C9H11CdCl2NO6 (P-1): theory against experiment

Volume. Calculations give 10.61 Å³/atom with r2SCAN+rVV10. Measurements give 11.44 Å³/atom (300 K, diffraction).